Computed values

BLYP run on CoZnTe2 (P-4m2, no. 115), under biaxial strain of +1.5% in the (001) plane finished: largest on-site spin moment = 1.822 μB
PBEsol+U run on CrFeO3 (R3c, no. 161) finished: largest on-site spin moment = 3.890 μB
HSE run on cubic double perovskite Sr2MnMoO6 (remark: doubtful: differences from other cells or methods may come from unequal k-meshes, smearings or other settings) finished: largest on-site spin moment = 4.016 μB; vs measured: Sr2MnMoO6 (P21/c): ordered moment 4.17 μB (for Mn, 1.8 K, neutron powder diffraction)
GGA-PBEsol run on magnetite (Fe3O4) (Fd-3m, no. 227), under biaxial strain of +0.8% in the (001) plane finished: largest on-site spin moment = 3.358 μB, strain-induced change in total energy = 0.873 meV per atom, ⟨σ_∥⟩ (tension positive) = 1.671 GPa; vs measured: unstrained Fe3O4 (Fd-3m): ordered moment 3.82 μB (single crystal, for Fe, 298 K, A (tetrahedral) site, 1.2% Ti, room temperature uncertain)
GGA-PBE run on Sc5Cr2In4 (Pbam) finished: largest on-site spin moment = 2.870 μB
GGA-PBE run on CuV2O6 (P-1, no. 2), under biaxial strain of +0.75% in the (010) plane finished: largest on-site spin moment = 0.675 μB; vs measured: unstrained CuV2O6 (triclinic, P-1): ordered moment 0.7 μB (for Cu, 0 K, powder neutron diffraction with NMR extrapolation)
GGA-PBE run on Co4Ta2Nb2Si7 (I4/mmm) finished: largest on-site spin moment = 0.000 μB
PBEsol0 run on Li2FeO3 (Cmc21, no. 36) finished: largest on-site spin moment = 3.300 μB
r²SCAN run on SrCo2Ti2O8 (R-3, no. 148) finished: largest on-site spin moment = 0.000 μB
r²SCAN run on MnSeO4F (Pnma, no. 62) finished: largest on-site spin moment = 3.770 μB
GGA-PBE run on BaSrLaRuO6 (R3), -4.5% biaxial strain in the (0001) plane, other dimensions held finished: largest on-site spin moment = 1.490 μB, strain-induced change in total energy = 64.22 meV per atom, ⟨σ_∥⟩ (tension positive) = -15.88 GPa
GGA-PBE run on Sr4CoPd4P5 (Cmcm, no. 63) finished: largest on-site spin moment = 0.470 μB